DFT results

Within DFT (PBE), the (001) surface of PtSn4 (Ccce) (9.8 Å film) is found to have a surface energy γ of 0.60 J m-2.
A neutral single vacancy in Ni (periodic cell with 27 atoms) was studied in DFT-LDA, where its electronic density of states near the Fermi level (within about 0.4 eV) equals 1.569 states/eV per atom, its degree of spin polarisation around EF equals -58.29 %, its total magnetization of the cell equals 16.11 μ_B and its largest atomic spin magnetic moment equals 0.644 μ_B.
The (1 0 0) surface plane of tetragonal AlGaN2 (P-4m2, #115) (14.1 Å thick film) was studied in DFT (r2SCAN), where its average nearest-neighbor distance equals 1.884 Å, its vertical distance between the film's topmost and bottommost nuclei equals 12.59 Å and its shortest interatomic contact equals 1.784 Å.
A neutral Sb vacancy in rhombohedral K3Au3Sb2 (R-3m, #166) (periodic cell with 32 atoms) was studied in DFT (PBEsol) (remark: doubtful), where its total magnetization of the cell equals 0.249 μ_B and its largest atomic spin magnetic moment equals 0.009 μ_B.
A substitutional Hg impurity at the Ga site in trigonal GaAlB2N4 (P3m1, #156) (1 out of 4) was studied in DFT (r2SCAN) (remark: doubtful), where its total magnetization of the cell equals 1 μ_B and its largest atomic spin magnetic moment equals 0.121 μ_B.
Within DFT (PBE), a neutral W antisite on the Se site (site 1 of 3) in hexagonal W3MoSe6Te2 (P-6m2, #187) (periodic cell with 36 atoms) (remark: doubtful: the moment doesn't fit the electron count, so bands are partly filled on this k-mesh) is found to have a total magnetization of the cell of 0.879 μ_B and a largest atomic spin magnetic moment of 0.607 μ_B.
hexagonal CaMg9Fe2 (P6/mmm, #191) was studied in DFT-LDA, where its electronic density of states near the Fermi level (within about 0.4 eV) equals 0.727 states/eV per atom, its degree of spin polarisation around EF equals -38.99 % and its largest atomic spin magnetic moment equals 2.659 μ_B.
TaC (Immm) was studied in PW91, where its electronic density of states near the Fermi level (within about 0.4 eV) equals 0.313 states/eV per atom.
The (1 1 0) surface plane of tetragonal NiCuAl2 (P4/mmm, #123) (8.2 Å thick film) was studied in DFT (PBEsol), where its E_vac − EF equals 4.78 eV.
The (1 0 0) surface plane of monoclinic Li4NiPdAs4 (C2/m, #12) (12.6 Å thick film) was studied in DFT (PBEsol), where its electronic density of states near the Fermi level (within about 0.2 eV) equals 0.207 states/eV per atom.
The (11-20) surface plane of KO3Cl phase II (8.6 Å thick film) was studied in HSE06@PBE, where its computed minimum direct band gap equals 7.018 eV. When bulk KO3Cl (P21/m) is measured, the band gap is 8.0 eV (reflection and photoemission yield spectra).
Within PBE0@PBE, the (11-20) surface plane of rhombohedral GaAlAsSb (R3m, #160) (8.3 Å thick film) is found to have an E_vac − E_VBM of 5.54 eV.
Within DFT (PBE), the (11-20) surface plane of CuPt-ordered Ga2AsSb (R3m, #160) (8.5 Å thick film) is found to have an E_vac − E_CBM of 3.96 eV.
The (0 0 1) surface plane of tetragonal AuSn2 (I4/mmm, #139) (6.5 Å thick film) was studied in DFT-LDA, where its electronic density of states near the Fermi level (within about 0.2 eV) equals 0.498 states/eV per atom.
monoclinic GaScAl2N4 (Pm, #6) was studied in PET-OMat-S (machine-learned potential) (remark: doubtful: the cell and its end members may not have kept one structure), where its ΔH_mix relative to GaAl3N4 (Pm) and GaSc3N4 (Pm) equals 61.99 meV per atom.
The (0 1 0) surface plane of orthorhombic Ta3B4 (Immm, #71) (8.2 Å thick film) was studied in DFT (PBE), where its electronic density of states near the Fermi level (within about 0.2 eV) equals 0.476 states/eV per atom.